DFT-PBE gives tetragonal LiYF4 a P-wave velocity of 5.61 km/s, a shear wave velocity of 2.91 km/s and a Debye temperature of 417 K.
In experiments on GaP (F-43m), the longitudinal speed of sound is 6.3 km/s, the transverse speed of sound is 3.75 km/s and the Debye temperature is 450 K (zincblende, 0 K). vdW-DF-cx gives zinc-blende GaP a P-wave velocity of 6.07 km/s, a shear wave velocity of 3.55 km/s and a Debye temperature of 426 K.
Measurements on MgAl2O4 (Fd-3m) find a longitudinal speed of sound of 9.956 km/s (spinel, single crystal, 298 K, natural ordered spinel, isotropic average from single-crystal elastic constants, resonant ultrasound), a transverse speed of sound of 5540 m/s (spinel, polycrystal) and a Debye temperature of 862 K (300 K, from elastic constants, derived from measured elastic moduli at T). DFT (LDA) gives MgAl2O4 spinel (Fd-3m, no. 227) a P-wave velocity of 9.65 km/s, a shear wave velocity of 5.32 km/s and a Debye temperature of 829 K.
Experiment gives EuS (Fm-3m) a Debye temperature of 208 K (calorimetric, specific heat). LAK predicts that rock-salt EuS (Fm-3m, no. 225) has a P-wave velocity of 4.32 km/s, a shear wave velocity of 2.61 km/s and a Debye temperature of 285 K.
Experimentally, V (Im-3m) has a longitudinal speed of sound of 6000 m/s, or 6 km/s (bcc), a transverse speed of sound of 2774 m/s (293 K) and a Debye temperature of 383 K (A2). revTPSS gives V (Im-3m, no. 229) a P-wave velocity of 6.16 km/s, a shear wave velocity of 2.33 km/s and a Debye temperature of 328 K.
Experimentally, Fe (Im-3m) has a longitudinal speed of sound of 5.85 km/s (plate (bulk) velocity), a transverse speed of sound of 3224 m/s (293 K) and a Debye temperature of 470 K (α). revPBE gives bcc Fe (Im-3m) a P-wave velocity of 5.94 km/s, a shear wave velocity of 3.10 km/s and a Debye temperature of 454 K.
In experiments on SrMoO4 (I41/a), the longitudinal speed of sound is 5.079 km/s (Hill average from single-crystal elastic constants, ultrasonic pulse), the transverse speed of sound is 2.712 km/s (Hill average from single-crystal elastic constants, ultrasonic pulse) and the Debye temperature is 252 K (scheelite, from elastic constants). DFT-PBE predicts that scheelite-type SrMoO4 (I41/a) has a P-wave velocity of 4.80 km/s, a shear wave velocity of 2.60 km/s and a Debye temperature of 348 K.
As measured, ZnSb (Pbca) has a longitudinal speed of sound of 3.91 km/s (at room temperature, from ultrasonic elastic constants), a transverse speed of sound of 2.25 km/s (at room temperature, from ultrasonic elastic constants) and a Debye temperature of 225 K (orthorhombic, 80 K). r²SCAN+D4 predicts that orthorhombic ZnSb (Pbca) has a P-wave velocity of 4.05 km/s, a shear wave velocity of 2.36 km/s and a Debye temperature of 269 K.
revPBE predicts that CaMgSi (Pnma, no. 62) has a P-wave velocity of 6.76 km/s, a shear wave velocity of 4.21 km/s and a Debye temperature of 481 K.
In experiments on Ti2GeC (P63/mmc), the Debye temperature is 728 K (211 MAX phase, from elastic constants). BLYP predicts that MAX-phase Ti2GeC has a P-wave velocity of 6.97 km/s, a shear wave velocity of 4.14 km/s and a Debye temperature of 566 K.
Experiment gives Al (Fm-3m) a longitudinal speed of sound of 6420 m/s (298 K, rolled), a transverse speed of sound of 3040 m/s (298 K, rolled) and a Debye temperature of 390 K (fcc, calorimetric, approximate). rev-vdW-DF2 gives face-centered cubic Al a P-wave velocity of 6.46 km/s, a shear wave velocity of 3.21 km/s and a Debye temperature of 421 K.
In the lab, In4Se3 (Pnnm) shows a longitudinal speed of sound of 3.15 km/s (polycrystal, ultrasonic measurement), a transverse speed of sound of 1.81 km/s (polycrystal, ultrasonic measurement) and a Debye temperature of 198 K (from elastic constants, ultrasonic pulse-echo). r²SCAN+D3 gives In4Se3 (Pnnm, no. 58) a P-wave velocity of 3.09 km/s, a shear wave velocity of 1.75 km/s and a Debye temperature of 189 K.